First-principles data

monoclinic SrAg2GeS3Se (P2_1) by PBEsol+D3 => hole conductivity effective mass (directional harmonic mean) 0.451 m_0
trigonal ZrSnPtS6 (P3m1), (0001) in-plane biaxial strain of +1%, no out-of-plane cell relaxation by MVS => calculated bandgap energy 1.19 eV
Ni2AuCuIn8 (P422) by PBEsol => V/N 19.1 A^3/atom
tetragonal KSrBi (P4/nmm) by AM05 => V/N 45.1 A^3/atom
FeMn3Ni3 (R3m) by PET-OMat-S (machine-learned potential) => lowest q = 0 optical phonon frequency ν_opt (minus sign if imaginary) 67.61 1/cm
trigonal InScPt2Ga2 (P-3m1) by HSEsol => average DOS within approximately ±0.2 eV of the Fermi level 0.331 states/eV per atom
L12 TiPd3 (Pm-3m) by LDA => average DOS within approximately ±0.2 eV of the Fermi level 0.555 states/eV per atom, mean carrier speed at the Fermi energy 2.117 10⁵ m/s
triclinic MnSe5F (P1) by HSE06 (remark: doubtful: it includes the strain energy of another functional's geometry) => ΔHf -0.52 eV atom⁻¹
Hf3ZrRu4 (Fmmm) by HSE06 (remark: doubtful: it includes the strain energy of another functional's geometry) => E − E(Pmmm ordering) -0.204 meV atom⁻¹
Y6ScInN8 (C2/m), +1% biaxial strain in the (001) plane by SevenNet-0 (machine-learned potential) => total energy per atom referenced to zero strain 2.634 meV atom⁻¹, half-trace of the in-plane stress tensor (compression negative) 2.934 GPa
trigonal Cs2FeF6 (P-3m1), alternating spin-up and spin-down (10-11) planes by LDA (remark: doubtful: it includes the strain energy of another functional's geometry) => ΔE relative to the FM-initialized calculation 31.85 meV per Fe atom
hexagonal Hf3PbC2 (P6_3/mmc) by PBEsol => V/N 15.7 A^3/atom
rhombohedral AgVO3 (R-3) by r2SCAN => V/N 11.9 A^3/atom [observed: AgVO3 (C2/c): volume = 14.08 Å³/atom (diffraction)]
monoclinic GaB5N3Sb3 (Cm) by HSE06 => average DOS within approximately ±0.4 eV of the Fermi level 0.107 states/eV per atom
tetragonal CsInSe (P4/nmm) by rMS-RPBEl => ΔHf -0.55 eV atom⁻¹
rhombohedral ordered In0.8Al0.2P0.8As0.2 (R3m), +2% isotropic strain within the (11-20) plane by HSE06 => εzz (z normal to the (11-20) plane) -1.217 %